First-principles data

Crystal, Symmetry, experimental value, Method, Remark, Result
BaSr2Bi2, P-3m1, -, PBEsol, doubtful: it relaxed to a cell whose proportions differ from the given one's by over 8%, bulk modulus 26 GPa
Ir₄P₄Te₃S, R3, -, HSE06, -, theoretical band gap 1.66 eV
Ga3Al5As4Sb4, R3m, -, PBEsol+D3(BJ), doubtful: it includes the strain energy of another functional's geometry, formation energy -0.13 eV per atom
Ni₃Zr, Fmmm, -, AM05, -, theoretical band gap 0.00 eV
SnCd₄SiO₈, P2/m, -, r2SCAN, -, volume 11.8 Å³ per atom
CsK₂OBr, P4/mmm, -, MACE-MPA-0 (machine-learned potential), -, elastic constant C44 8.97 GPa; Poisson's ratio (Hill average) 0.259; longitudinal speed of sound in a polycrystal 3.385 km/s; transverse speed of sound in a polycrystal 1.930 km/s; elastic Debye temperature 198.9 K
PdCa₂Ge, Amm2, -, PBEsol, -, formation energy -0.66 eV per atom
RbKBr₂F₂, I4mm, -, r2SCAN, -, lattice constant a 3.947 Å; lattice constant c 19.54 Å; density 3.518 g/cm³; mean distance to the nearest neighbour 2.511 Å; mean distance from K to its 5 nearest neighbours 2.753 Å
InGeS₃, P-31m, -, DD-r²SCANH, -, theoretical band gap 1.97 eV
ZrPd3, Pm-3m, "ZrPd3 (P63/mmc): formation enthalpy -337.6 kJ/mol, or -0.8747 eV/atom (powder, direct synthesis calorimetry)", PET-OMat-S (machine-learned potential), -, formation energy -0.82 eV per atom
HfH2SeS, C2/m, -, r²SCAN+D3(BJ)-ATM, -, formation energy -1.01 eV per atom
GaPd₅Se, P4/mmm, -, r2SCAN, -, density 10.20 g/cm³; mean distance to the nearest neighbour 2.616 Å; lattice constant a 3.985 Å; lattice constant c 6.975 Å; mean distance from the Ga site to its 12 nearest neighbours 2.757 Å